Simulation summary

At the GGA-PBE level, a neutral Ba vacancy (V_Ba) in barium manganese arsenide (I4/mmm) (25-atom simulation cell) shows an average DOS within approximately ±0.4 eV of the Fermi level of 0.380 states/eV per atom, a cell spin magnetic moment of 0.000 μB and a maximum local spin moment of 3.609 μB. According to r²SCAN, a (110) slab of magnesium metavanadate (C2/m) (film thickness 9.6 Å) has an electron affinity of 4.89 eV. At the GGA-PBE level, a (110) film of gallium(III) arsenide (≈8 Å thick, As → Sb substitution at the outermost As sites) shows a VBM depth below vacuum of 4.29 eV. According to MACE-MPA-0+D3(BJ) (machine-learned potential), Hg substituting for Ga (site 1 of 2) in In3Ga2AlP6 (P3m1) (1 in 6) has an energy of substitution of 1.07 eV. At the GGA-PBEsol level, a (11-20) slab of Ge3SSeTe (P3m1) (film thickness 9.9 Å) (remark: doubtful: the cells may differ in a second way, such as a distortion that only some of them made, so their differences needn't come from the stated change) shows a surface energy γ of 0.36 J m-2. When SnS (Pnma) is measured, the ionisation energy is 4.71 eV (single crystal, 300 K, XPS). According to HSE06@PBE, a (110) slab of tin(II) sulfide (Pnma) (film thickness 7.5 Å) has a VBM depth below vacuum of 5.52 eV. At the GGA-PBEsol level, Ta3Ti2C5 (C2/m) shows a lattice parameter along the a axis of 10.29 Å, a b-axis length of 3.108 Å and a unit cell dimension c of 7.606 Å. At the GGA-PBEsol level, a (110) slab of CuPt intermetallic (P4/mmm) (film thickness 9.8 Å) (remark: doubtful: it includes the strain energy of another functional's geometry) shows a surface energy γ of 2.12 J m-2. According to GGA-PBE, a neutral C vacancy (V_C) (site 4 of 6) in SnSi5C6 (P3m1) (supercell size: 48 atoms, reference: pure elements) (remark: doubtful: it includes the strain energy of another functional's geometry) has a defect formation energy of 3.64 eV. At the HSE06@PBE level, a sheet of hafnium(IV) selenide shows a VBM depth below vacuum of 6.80 eV. In experiments on BiVO4 (Pbcn), the volume is 13.51 Å³/atom (diffraction). According to PET-MAD-S 1.6+D3(BJ) (machine-learned potential), tetragonal scheelite bismuth orthovanadate has a cell volume per atom of 12.5 Å^3/atom. Measurements on GaSe (P63/mmc) find a band gap of 2.0 eV. According to PBE+D3(BJ), β-gallium(II) selenide (P6_3/mmc) has a calculated max. energy gap near EF of 0.878 eV and a calculated ε(lowest unoccupied) − ε(highest occupied) of 0.878 eV. At the GGA-PBE level, CaPbZrHfO6 (R3m) shows a hole effective mass (harmonic mean over directions) of 1.675 m₀. At the GGA-PBEsol level, the (010) surface of C54 TiSi2 (Fddd) (6.1 Å film) shows a surface energy γ of 2.13 J m-2. Experimentally, bulk TiO2 (rutile, P42/mnm) has a smallest direct gap of 3.2 eV. According to HSEsol, a (100) slab of rutile titania (P4_2/mnm) (film thickness 11.5 Å) has a calculated smallest direct gap of 3.615 eV. According to PET-MAD-S 1.6 (machine-learned potential), Na4Ag2SbAs (Amm2) has a ΔEf of -0.46 eV per atom. According to GGA-PBEsol, the (001) surface of Zr (Fm-3m) (6.7 Å film) has an average DOS within approximately ±0.2 eV of the Fermi level of 1.804 states/eV per atom. At the GGA-PBEsol level, the (100) surface of Ni3Sn (Pmmn) (8.4 Å film) shows a workfunction of 4.85 eV. At the MACE-MPA-0 (machine-learned potential) level, a (110) slab of Fe2CoAu intermetallic (Pmmm) (film thickness 6.4 Å) shows a surface energy γ of 1.40 J m-2. According to GGA-PBE, PtNi2 intermetallic (P2_1/m) has a min. internuclear distance of 2.512 Å. At the GGA-PBEsol level, a neutral Mo vacancy (V_Mo) in TiMoRh3Co3 intermetallic (P4mm) (32-atom simulation cell) shows an average DOS within approximately ±0.4 eV of the Fermi level of 1.105 states/eV per atom and a spin polarization near EF of -4.57 %. At the PBE+D3(BJ) level, a P-for-Se substitution (P_Se) (site 1 of 3) in InGa3Se3S (P3m1) (1 in every 12 substituted) shows an energy of substitution of 1.42 eV. At the GGA-PBEsol level, a Hg-for-Al substitution (Hg_Al) in InAlS3 (indium aluminum sulfide) (R32) (1 in every 6 substituted) shows an energy of substitution of 3.47 eV. According to PET-OMat-S (machine-learned potential), Ti3NiO6 (titanium nickel oxide) (R3) has a compression modulus of 198 GPa. In experiments on CdO (Fm-3m), the bulk modulus is 140 GPa. According to GGA-PBEsol, cadmium(II) oxide (Fm-3m) has a compression modulus of 146 GPa. At the GGA-PBEsol level, a (110) slab of Ba2PtH6 (barium platinum hydride) (Cmce) (film thickness 10.9 Å) shows a slab thickness d between the centres of the outermost atoms of 10.04 Å and a min. internuclear distance of 1.657 Å. According to SevenNet-l3i5 (machine-learned potential), a Mo-for-Nb substitution (Mo_Nb) in SbNbS4 (P3m1) (1 in every 4 substituted) (remark: doubtful: it includes the strain energy of another functional's geometry) has an energy of substitution of 1.05 eV. Experiment gives bulk MgSiAs2 (I-42d) a band gap of 1.83 eV. According to HSE06@PBE, a (110) slab of chalcopyrite magnesium silicon arsenide (film thickness 10.5 Å) has a calculated bandgap energy of 1.57 eV. At the GGA-PBE level, Al3AsP2O12 (C2) shows an average electron effective mass of 0.85 m₀. According to GGA-PBE, neutral O in an interstitial position (O_i) in Re7B3 (rhenium boride) (P6_3mc) (rhenium-rich, 40 atoms/cell) has a defect formation energy of 1.75 eV. According to GGA-PBEsol, the (110) surface of beta-Sn (I41/amd) (8.2 Å film) has an average nearest-neighbor distance of 2.983 Å, a slab thickness d between the centres of the outermost atoms of 6.227 Å and a min. internuclear distance of 2.983 Å. Experiment gives HfC (phase not stated) a mean surface energy of 1.825 J/m² (1773 K, multiphase equilibrium). According to r²SCAN, a (110) slab of B1 hafnium monocarbide (film thickness 4.9 Å) has a surface energy γ of 3.98 J m-2.